First-principles data

## FrKI2 (francium potassium iodide) (space group #166), -1.5% equibiaxial strain in (0001)
HSE results
computed smallest direct gap: 4.586 eV

## InB3N4 (space group #115)
HSE results
formation energy: -0.47 eV/atom

## VW3Si2C6 (space group #156), pressurized to 5 GPa
PET-MAD-S 1.6 (machine-learned potential) results
lowest optical phonon at the zone centre (negative if imaginary): 35.32 cm⁻¹

## antifluorite lithium oxide
GGA-PBEsol results
volume: 8.0 Å³/atom
measured: volume = 8.19 Å³/atom (diffraction)

## Au2CrO2 (gold chromium oxide) (space group #164), -1% equibiaxial strain in (0001)
LDA results
spin polarisation near the Fermi level: 85.18 %
largest spin moment on one atom: 2.470 μB

## Ca-Ag-Au-Ga compound Ca2Ag3Au3Ga4 (space group #44)
GGA-PBEsol results
volume: 19.0 Å³/atom

## La2Au3Si (space group Pmm2)
PET-OMAD-S (machine-learned potential) results
remark: doubtful: it relaxed to a cell whose proportions differ from the given one's by over 8%
bulk modulus: 82 GPa

## Au2LiZn4 (space group R-3m)
GGA-PBEsol results
remark: without LO-TO splitting
highest zone-center phonon frequency: 373 cm-1

## Mg-Nb-Ru-Ir compound MgNbRuIr (space group #216)
GGA-PBEsol results
bulk modulus: 222 GPa

## Sr-Cu-Zn compound SrCu3Zn2 (space group #191)
HISS results
density of states within about 0.2 eV of the Fermi level: 0.267 states/eV per atom

## InSe2 (indium selenide) (space group #12)
DD-r2SCANH results
computed band gap: 1.04 eV

## Zn2CsBO3Cl2 (space group #155), -1% equibiaxial strain in (0001)
GGA-PBEsol results
energy relative to the unstrained cell: 1.386 meV/atom
mean in-plane stress, positive in tension: -0.977 GPa

## HCoO2 (space group #36)
vdW-DF-cx results
formation energy: -1.19 eV/atom

## RbK4AuAs2 (space group R-3m)
MACE-MPA-0+D3(BJ) (machine-learned potential) results
lowest optical phonon at the zone centre (negative if imaginary): 42.20 cm⁻¹

## Au3InSnBi (space group R3)
optB88-vdW results
remark: doubtful: it includes the strain energy of another functional's geometry
formation energy: -0.07 eV/atom

## BaCu2Ga (space group R-3m)
LDA results
density of states within about 0.2 eV of the Fermi level: 0.520 states/eV per atom
mean Fermi velocity: 5.605 10⁵ m/s